Simulation summary

Q: What does hybrid DFT (HSE06) give for orthorhombic ordered Ge0.75Si0.25O2 in Cmmm?
A: The average volume per atom is 8.9 Å³ per atom.

Q: What does r2SCAN+U give for Li3VF6 in C2/m?
A: The average volume per atom is 10.3 Å³ per atom.
Experiment gives Li3VF6 (C2/c) a volume of 10.46 Å³/atom (diffraction).

Q: What does DFT (PBEsol) give for CsLaGeS4 in P21?
A: The average volume per atom is 28.4 Å³ per atom.

Q: What does hybrid DFT (HSE06) give for tetragonal ThMgAsN in P4/nmm?
A: The average volume per atom is 20.0 Å³ per atom.

Task: estimate the DFT (r2SCAN) result for cubic Cs2RbYF6 in Fm-3m.
Answer: average volume per atom 22.5 Å³ per atom
Experiment gives Cs2RbYF6 (Fm-3m) a volume of 22.29 Å³/atom (diffraction).

Q: What does DFT (r2SCAN) give for rhombohedral ScAl2CON in R-3m?
A: The average volume per atom is 11.1 Å³ per atom.

Q: What does DFT (r2SCAN) give for tI-Na2ZnSn5?
A: The average volume per atom is 28.4 Å³ per atom.

Task: estimate the DFT (PBE) result for tetragonal YBiSe in P4/nmm.
Answer: average volume per atom 27.4 Å³ per atom